First-principles data

| formula | space group | system | functional | remark | result | experiment |
|---|---|---|---|---|---|---|
| MoCoSi | F-43m | - | GGA-PBE | - | lattice parameter along the a axis 5.547 Å; density 7.119 g/cm^3; mean distance to the closest neighbouring atom 2.402 Å; average nearest-neighbor distance around Mo (CN = 4) 2.402 Å | - |
| monoclinic MoO9ReW | #10 | - | GGA-PBE | doubtful: the cell and its end members may not have kept one structure | mixing energy relative to W2MoO9 and Re2MoO9 in the Cmmm structure -9.845 meV per atom | - |
| tetragonal Ir2Sr | #141 | lanthanum-for-strontium substitution, doped with 25% lanthanum and biaxially strained by -1% in the (001) plane | PW91 | - | density of electronic states g(E) within roughly 0.4 eV on either side of the Fermi level 0.828 states/eV per atom | - |
| monoclinic ordered In0.75Ga0.25As | #6 | - | GGA-PBEsol | - | density 5.535 g/cm^3; mean distance to the closest neighbouring atom 2.553 Å; lattice parameter along the a axis 10.07 Å; b-axis length 4.214 Å; c-axis lattice parameter 10.10 Å; cell angle beta (conventional cell) 93.03 deg | - |
| Sn2SiGe3 | Imm2 | - | PBE+rVV10L | doubtful | density of electronic states g(E) within roughly 0.2 eV on either side of the Fermi level 0.055 states/eV per atom | - |
| IrSi | - | thin film exposing the (100) face, thickness of about 8 Å, with substitution of the outermost Si by Al | optB86b-vdW | - | density of electronic states g(E) within roughly 0.2 eV on either side of the Fermi level 0.600 states/eV per atom | - |
| Ni2GeSi | Pmc21 | (010) surface, 16.9 Å film | GGA-PBEsol | - | workfunction 4.47 eV | - |
| monoclinic Hf2S6Zr | #12 | two-dimensional (2D) nanosheet, 2-layer slab | DFT-LDA | - | electron affinity 5.57 eV | - |
| monoclinic SbSe4V | #10 | two-dimensional (2D) nanosheet, 2-layer slab | PBE+D3(BJ) | - | cleavage energy Ecl 0.50 J m-2 | - |
| B19 IrW | - | (1 0 0) face, 8.9-Å-thick slab | r2SCAN meta-GGA | - | specific surface energy 2.81 J m-2 | - |
| Ni2In3 | P-3m1 | - | SevenNet-l3i5 (machine-learned potential) | - | mean atomic volume 18.2 A^3/atom | volume 17.65 Å³/atom (diffraction) |
| tetragonal Al4CuNiW2 | #123 | - | GGA-PBEsol | - | density of electronic states g(E) within roughly 0.4 eV on either side of the Fermi level 0.760 states/eV per atom; Hill-averaged shear modulus GH 62.81 GPa; Young's modulus (Voigt–Reuss–Hill average) 168.1 GPa; c11 226.8 GPa; c12 163.5 GPa; c13 142.0 GPa | - |
| monoclinic Al3InN6Sc2 | #8 | - | PET-OMAD-S (machine-learned potential) | - | mean atomic volume 10.1 A^3/atom | - |
| GeSiCSn | P3m1 | neutral Sn vacancy, 36-atom cell, from the pure elements | LAK | doubtful: it includes the strain energy of another functional's geometry | defect formation enthalpy ΔHf 3.61 eV | - |
| NaSn2As2 | R-3m | Si substituting for As, 1 in 14 | GGA-PBE | - | ΔE_sub 1.37 eV | - |
| WMo2Si6 | C222 | (001) surface, 19.9 Å film | GGA-PBE | - | mean distance to the closest neighbouring atom 2.535 Å; z_max − z_min of the slab's atomic positions 17.76 Å; minimum interatomic distance 2.440 Å | - |